First-principles data

- monoclinic PdTeO3 (space group P2_1/m): DFT-LDA (remark: doubtful) mean electronic relative permittivity 6.966, long-wavelength refractive index (mean over directions) 2.639
- O3-NaCoO2 (space group R-3m): r2SCAN meta-GGA calculated smallest direct gap 1.827 eV
- orthorhombic Ti3B4 (space group Immm): SOGGA calculated band gap 0.00 eV
- tetragonal CdAs2 (space group I4_122): DD-r2SCANH calculated band gap 1.01 eV; vs measured: band gap 1.0 eV (298 K)
- monoclinic Sr5MgS6 (space group C2/m): r2SCAN meta-GGA static dielectric constant 17.1
- orthorhombic Li2CdSiSe2Te2 (space group Fmm2): DFT-LDA (remark: doubtful) static dielectric constant 9.5
- AcLaTl2Se3S (space group Pm): r2SCAN meta-GGA calculated band gap 2.15 eV
- monoclinic ZnAsP (space group Cm): vdW-DF3-opt2 density of states within about 0.2 eV of the Fermi level 0.348 states/eV per atom, mean Fermi velocity 8.433 10⁵ m/s
- orthorhombic AgBC4P2N2 (space group Cmm2): HSE06+BSE binding energy of the lowest direct exciton 1.955 eV, energy of the lowest bright exciton 2.647 eV
- tetragonal CaAl3Au4 (space group P4/mmm): BEEF-vdW formation energy -0.36 eV per atom
- cubic Pt2CuGa (space group Fm-3m): r2SCAN meta-GGA density 15.60 g/cm³, mean distance to the nearest neighbour 2.626 Å, lattice constant a 6.064 Å, mean distance from the Ga site to its 8 nearest neighbours 2.626 Å
- V2PdSi2 (space group Immm): HSE03 (remark: without LO-TO splitting) highest zone-center phonon 501 cm⁻¹
- Hf4N (space group Pm-3m): r2SCAN meta-GGA lattice constant a 4.498 Å, density 13.28 g/cm³, mean distance to the nearest neighbour 2.436 Å
- monoclinic Sb2Sc2SeS3Te2 (space group Cm): rVV10 formation energy -0.97 eV per atom
- orthorhombic Ta2VB4 (space group Immm): DFT (PBEsol) density of states within about 0.2 eV of the Fermi level 0.356 states/eV per atom, shear modulus (Hill average) 220.4 GPa, Young's modulus (Hill average) 530.2 GPa, Poisson's ratio (Hill average) 0.203, longitudinal speed of sound in a polycrystal 7.281 km/s, transverse speed of sound in a polycrystal 4.445 km/s
- monoclinic Pd2Se2IBr3 (space group Pm), on the lattice of Pd2Te2IBr3: HISS+SOC calculated band gap 0.51 eV
- orthorhombic OsSb2 (space group Pnnm): HSE06 hybrid DFT calculated band gap 0.83 eV; vs measured: band gap 0.2 eV
- zircon-type LuPO4 (space group I4_1/amd), +3% uniaxial strain along [001]: PET-OMat-S (machine-learned potential) mean lattice thermal conductivity at 300 K 8.906 W/(m K), lattice thermal conductivity across the c axis at 300 K 8.218 W/(m K), lattice thermal conductivity along the c axis at 300 K 10.28 W/(m K), mean lattice thermal conductivity at 300 K with a single isotope of each element 8.921 W/(m K); vs measured: unstrained LuPO4 (I41/amd): thermal conductivity 11.97 W/(m K) (polycrystal, 98% dense, 293 K, from thermal diffusivity and specific heat)
- monoclinic K2AcYSe4 (space group P2/m): mTASK calculated smallest direct gap 4.006 eV
- MgCdHg3Se5 (space group R3m): r2SCAN meta-GGA (remark: without LO-TO splitting) highest zone-center phonon 288 cm⁻¹
- Pt2Si (space group I4/mmm): BLYP (remark: without LO-TO splitting) highest zone-center phonon 273 cm⁻¹
- MgHg2ZnTe4 (space group P3m1), +2.25% shear strain between [11-20] and [0001]: evGW0@r2SCAN calculated smallest direct gap 0.884 eV
- monoclinic K4AuHCl2 (space group P2/m): r2SCAN meta-GGA volume 31.3 Å³ per atom
- hexagonal AgAlO2 (space group P6_3/mmc), +2% biaxial strain in the (0001) plane, other dimensions held: HSE06 hybrid DFT calculated smallest direct gap 4.100 eV